DFT results

At the r2SCAN level, HoMgCu2Zn2 [Imm2] shows a volume of 16.1 Å³ per atom.
At the r²SCAN+rVV10 level, CsNaMn2P2 [P4mm] shows a volume of 24.1 Å³ per atom.
At the r²SCANh level, BaSbO3 [R-3] shows a volume of 15.1 Å³ per atom.
According to r2SCAN, KSnI3 [Pnma] has a volume of 41.7 Å³ per atom.
At the PBE level, BaMgPd [Pnma] shows a volume of 27.9 Å³ per atom.
According to r2SCAN, Eu2HIF2 [P3m1] has a volume of 19.4 Å³ per atom.
At the PBE level, SrTc2O8 [I4/m] shows a volume of 22.2 Å³ per atom.
According to r2SCAN, V2RuB2 [P4/mbm] has a volume of 9.9 Å³ per atom.
At the r²SCAN+U level, Ag2Mn3Cl8 [R-3m] shows a volume of 23.6 Å³ per atom.
At the r2SCAN level, OsSiSe [P2_1/c] shows a volume of 16.7 Å³ per atom.
At the r²SCAN+rVV10 level, K4Ru2H7P4O18 [P2_1/c] shows a volume of 12.0 Å³ per atom. In the lab, K4Ru2H7P4O18 (P21/c) shows a volume of 12.46 Å³/atom (diffraction).
At the r²SCAN+U level, V2ReBr8 [P2] shows a volume of 28.2 Å³ per atom.
According to r2SCAN, SrTiO3 [R3m] has a volume of 12.0 Å³ per atom. Experiment gives SrTiO3 (Pm-3m) a volume of 11.91 Å³/atom (diffraction).
At the r²SCAN+rVV10 level, CdAl4TcS8 [R3m] shows a volume of 18.5 Å³ per atom.
At the r²SCAN+rVV10 level, Co7O12 [R-3] shows a volume of 8.3 Å³ per atom.
At the PBE level, K2MnS2 [Ibam] shows a volume of 26.8 Å³ per atom. Experiment gives it a volume of 27.06 Å³/atom (diffraction).